According to HSE06@PBE, YAl2BN4 (space group Cm, #8) (at 6 GPa) has a calculated min. direct gap of 3.304 eV.

At the DFT (r2SCAN) level, zinc tin trioxide (ZnSnO3) (space group P2/c, #13) shows a bulk modulus of 126 GPa.

Measurements on TlBiS2 (R-3m) find a melting point of 1013 K. According to DFT (r2SCAN), thallium bismuth disulfide (TlBiS2) (space group R-3m, #166) has an orientationally averaged effective hole mass (harmonic average) of 0.242 m0 and a melting temperature of 1021 K.

At the DFT (PBEsol) level, BaCaZr2O6 (space group I-42m, #121) (remark: doubtful: it includes the strain energy of another functional's geometry) shows a formation energy per atom of -3.36 eV atom⁻¹.